Calculated properties

When C6H10Cu2N20(010) surface (P2_1/c) (H-terminated, with NH2 beneath, from the bulk band edges) is calculated with HSE06, the ionization potential (IP) is 6.2 eV.
We ran r2SCAN on the (010) surface of AgS2O6F2 (silver(II) fluorosulfate) (P2_1/c) (terminated by half a plane of F, with O, half a plane of O, S, S, O, O, 2 O (out of 3 O), half a plane of F and 2 Ag beneath, from the bulk band edges) and found that its ionization potential (IP) is 8.1 eV.
We ran r2SCAN on the (001) surface of BiAuOTe (P4/nmm) (ending in half a plane of Au over Te, from the bulk band edges) and found that its ionization potential (IP) is 5.1 eV.
When Mg2CdO3(10-11) surface (P-3m1) (terminated by half a plane of O, with Mg, O and Mg beneath, from the bulk band edges) is calculated with r2SCAN, the ionization potential (IP) is 5.8 eV.
When the (10-10) surface of Sr4Zn3F14 (P-62m) (ending in F over SrF, from the bulk band edges) is calculated with HSE06, the ionization potential (IP) is 9.4 eV.
We ran r2SCAN+rVV10 on the (0001) surface of ZrS2 (zirconium disulfide) (R-3m) (S-terminated, with Zr, S and S beneath, from the bulk band edges) and found that its ionization potential (IP) is 6.6 eV. When ZrS2 (P-3m1) is measured, the ionisation energy is 6.9 eV (single crystal, (001) face, photoemission threshold).
When GaCr3HfSe8(01-12) surface (R3m) (terminated by 2 Se, with CrSe2 beneath, from the bulk band edges) is calculated with HSE06, the ionization potential (IP) is 5.9 eV.
When the (010) surface of Ag3FeF8 (P1) (ending in F over F and 2 Ag, from the bulk band edges) is calculated with r2SCAN, the ionization potential (IP) is 6.9 eV.
We ran r2SCAN+U on the (201) surface of mawbyite (PbFe2(AsO4)2(OH)2) (O-terminated, with 2 O beneath, from the bulk band edges) and found that its ionization potential (IP) is 7.5 eV.
We ran r2SCAN on the (113) surface of Cu2ZnSiSe2S2 (Fmm2) (ending in Cu over S, from the bulk band edges) and found that its ionization potential (IP) is 5.2 eV.
When Rb2Li2GeO4(010) surface (P-1) (Li-terminated, with Rb, O and O beneath, from the bulk band edges) is calculated with HSE06, the ionization potential (IP) is 3.8 eV.
When alpha-Ca3Al2N4(010) surface (N-terminated, with CaAl beneath, from the bulk band edges) is calculated with HSE06, the ionization potential (IP) is 3.8 eV.
When the (0001) surface of MoTe2 (P-6m2) (ending in Te over Mo, from the bulk band edges) is calculated with r2SCAN+rVV10, the ionization potential (IP) is 5.0 eV. Experiment gives MoTe2 (P63/mmc) an ionisation energy of 4.9 eV ((0001) face, photoemission).
We ran r2SCAN on K2MoO3S(100) surface (C2/m) (K-terminated, with O beneath, from the bulk band edges) and found that its ionization potential (IP) is 4.2 eV.
We ran r2SCAN on the (101) surface of MgBeSi2P4 (I-4) (ending in P over Be, from the bulk band edges) and found that its ionization potential (IP) is 6.1 eV.
We ran r2SCAN+U on AlVO3(010) surface (P-1) (O-terminated, with Al beneath, from the bulk band edges) and found that its ionization potential (IP) is 5.8 eV.